DFT results

| Formula | Symmetry | Case | Theory | Remark | Result | experiment |
|---|---|---|---|---|---|---|
| β-MnS | - | - | BEEF-vdW | - | volume 21.6 Å³ per atom | volume 21.95 Å³/atom (diffraction) |
| MnGeAs2 | I-42d | - | r²SCAN+D4 | in its own antiferromagnetic order | net magnetization 0.00 μ_B/atom | - |
| ilmenite TiNiO<sub>3</sub> | R-3, No. 148 | - | PBEsol | - | ΔE<sub>f</sub> -2.14 eV atom⁻¹ | formation enthalpy -1202.4 kJ/mol (298 K) |
| PtPb | P63/mmc | - | PBEsol | - | ΔE<sub>f</sub> -0.20 eV atom⁻¹ | formation enthalpy -69 kJ/mol (give or take 0.034, by direct synthesis calorimetry) |
| chalcopyrite InCuS<sub>2</sub> | - | - | HSE06 | - | theoretical E<sub>g</sub>^dir 1.29 eV | band gap 1.5 eV (chalcopyrite) |
| α-Li<sub>2</sub>O | - | - | BEEF-vdW | - | cell length a 4.650 Å | a = 4.627 Å (diffraction) |
| CrP4 | C2/c | - | r²SCAN+D3 | - | compressional wave velocity v<sub>p</sub> 7.34 km s⁻¹; shear sound velocity 4.61 km s⁻¹; Debye temp. 584 K | - |
| scheelite LuLiF<sub>4</sub> | - | - | rev-vdW-DF2 | - | stiffness matrix element C33 169 GPa; stiffness matrix element C44 40.0 GPa; stiffness matrix element C66 22.8 GPa | - |
| BaZnF4 | Cmc21 | - | rev-vdW-DF2 | - | stiffness matrix element C33 76.0 GPa; stiffness matrix element C44 17.7 GPa; stiffness matrix element C66 28.0 GPa | - |
| CdSb | Pbca, No. 61 | - | optB88-vdW | - | stiffness matrix element C33 65.4 GPa; stiffness matrix element C44 12.3 GPa; stiffness matrix element C66 18.7 GPa | - |
| GaBr<sub>3</sub> | P2<sub>1</sub>/c, No. 14 | - | PBE | - | volume 44.2 Å³ per atom | volume 32.76 Å³/atom (diffraction) |
| CuMnO2 | C2/m | on the r2SCAN+U structure | r²SCAN0 | - | theoretical energy band gap 2.72 eV | - |
| ZrCl<sub>4</sub> | P2/c, No. 13 | - | optB86b-vdW | - | volume 27.3 Å³ per atom | volume 27.82 Å³/atom (diffraction) |
| franklinite (Fe<sub>2</sub>ZnO<sub>4</sub>) | - | - | BLYP | without LO-TO splitting | maximum zone-center phonon frequency (no LO-TO splitting) 575 cm⁻¹ | highest zone-centre phonon 647 cm⁻¹ (spinel, 300 K, Raman spectroscopy) |
| NaNO2 | Imm2 | - | r²SCAN+rVV10 | - | bulk modulus B 34 GPa | bulk modulus 21.9 GPa (single crystal, diamond-anvil single-crystal XRD) |
| monoclinic CrCl<sub>3</sub> | - | - | B3LYP | it relaxed far from the starting structure | spin moment of chromium 2.77 μ_B | CrCl3 (vacancy-ordered CdCl2 type): ordered moment 3 μB (for Cr) |